Simulation summary

When K2CuP (Cmcm, #63) is calculated with DFT (PBE), the volume per atom is 27 Å³ per atom. We ran r2SCAN meta-GGA on WMn2B2 (P4/m, #83) and found that its volume per atom is 10 Å³ per atom. We ran r2SCAN meta-GGA on Na2MgFeH6 (P-3m1) and found that its ΔH_f is -0.3 eV atom⁻¹. We ran r2SCAN+rVV10 on Pd2SeS3 (P21) and found that its volume per atom is 20 Å³ per atom. When Ba2GeTe4 (I-42m, #121) is calculated with r2SCAN+rVV10, the ρ is 5.32 g/cm3 and the cohesive energy is 3.81 eV atom⁻¹. When VF2 (I41/amd, #141) is calculated with r2SCAN+U, the volume per atom is 15 Å³ per atom. In experiments on VF2 (P42/mnm), the volume is 12.44 Å³/atom (diffraction). We ran r2SCAN meta-GGA on MnFeRh2 (Fm-3m) and found that its magnetic moment per atom is 2.3 μ_B/atom. We ran r2SCAN+rVV10 on CsAuUSe3 (Cmcm) and found that its ρ is 7.52 g/cm3, its E_compound − E_competing phases is -31 meV atom⁻¹ and its cohesive energy is 4.38 eV atom⁻¹. We ran r2SCAN+U on CrTiO4 (I41md, #109) and found that its maximum local magnetic moment is 1.84 μB, its net magnetization is 0.39 T, its magnitude of the spin polarisation of the Fermi-level density of states is 100 % and its energy of the lowest non-ferromagnetic order relative to the ferromagnetic state is 24 meV per magnetic atom. When FeSeI (I212121) is calculated with r2SCAN meta-GGA, the maximal altermagnetic spin-splitting energy is 0.82 eV, the average AM spin splitting is 0.130 eV and the energy gain of the most stable altermagnetic configuration over the lowest non-altermagnetic one is 33.0 meV per magnetic atom. We ran HSE06 hybrid DFT on ordered Mg1.5Zn1.5N2 (R32, #155) and found that its computed E_g^dir is 1.89 eV and its ρ is 4.70 g/cm3. When Cs2V4O11 (Pmm2) is calculated with r2SCAN+rVV10, the computed band gap is 2.6 eV. We ran r2SCAN meta-GGA on LiMoN2 (P63/mmc, #194) and found that its volume per atom is 9 Å³ per atom. We ran DFT (PBE) on KCuH2 (I4/mcm) and found that its volume per atom is 17 Å³ per atom. We ran r2SCAN meta-GGA on KLu2AuO4 (P-3m1, #164) and found that its computed E_g^dir is 3.08 eV. We ran r2SCAN+D4 on BiSbTeS2 (P21/c, #14) and found that its volume per atom is 29 Å³ per atom.